CdI2-type MgI2 (P-3m1)
functional: r²SCAN-L
volume: 35.6 Å³/atom
experiment: volume 34.18 Å³/atom (150 K, diffraction)